AlB2-type ScB2 (P6/mmm) by PBEsol+SOC -> average volume per atom 9.9 Å³/atom [measured: volume 10.08 Å³/atom (diffraction)]
TiNb2RuN2 (Imm2) by PBEsol -> longitudinal wave velocity of the polycrystalline aggregate 6.968 km/s, polycrystalline shear wave velocity 3.763 km/s, θD from the mean sound velocity 543.7 K
TaMoSi2P2 (P4mm) by r²SCAN -> product of resistivity and electron mean free path along the c direction 30.86 10⁻¹⁶ Ω m²
AlBNP (Pmc2_1), +1.5% (100) biaxial strain by r²SCAN -> maximum first-shell Al–neighbour separation r_max 1.915 Å, out-of-plane strain normal to (100) -0.727 %
C2F6O3 (P-1) by rVV10 (remark: without LO-TO splitting) -> maximum zone-center phonon frequency (no LO-TO splitting) 1188 1/cm
CaZrNb2B8 (Immm) by PET-OMat-S (machine-learned potential) -> formation energy from the elements -0.66 eV atom⁻¹
BiIn2SbTe6 (Pm), -1.5% (001) biaxial strain by r2SCAN+D3(BJ) (remark: without LO-TO splitting) -> maximum zone-center phonon frequency (no LO-TO splitting) 168 1/cm
Ta2Nb2AsP3 (Cm) by HSE03 -> average volume per atom 16.0 Å³/atom
In2Si2S3O3 (P1), uniaxial strain ∥ [001]: +2%, transverse dimensions constant by PBEsol -> frequency of the lowest Γ-point optical mode (negative values denote imaginary frequencies) 58.01 1/cm
La3YS8 (P1) by PBEsol -> D_calc 4.343 g/cc, average nearest-neighbor distance ⟨dNN⟩ 2.557 Å, a-axis lattice constant 4.821 Å, unit cell dimension b 8.244 Å, lattice parameter c 8.419 Å, La-site bond length averaged over the 7 nearest neighbours 2.906 Å
CoFBr (P2_1/m) by r²SCAN -> largest local spin magnetic moment μ_spin 2.610 μ_B
SnSi13 (R3m) by PBEsol -> frequency of the lowest Γ-point optical mode (negative values denote imaginary frequencies) 46.85 1/cm, average lattice thermal conductivity at 300 K 38.02 W m⁻¹ K⁻¹, lattice thermal conductivity perpendicular to the c axis at 300 K 48.73 W m⁻¹ K⁻¹, Tr(κL)/3 at 300 K with zero isotopic mass variance 40.34 W m⁻¹ K⁻¹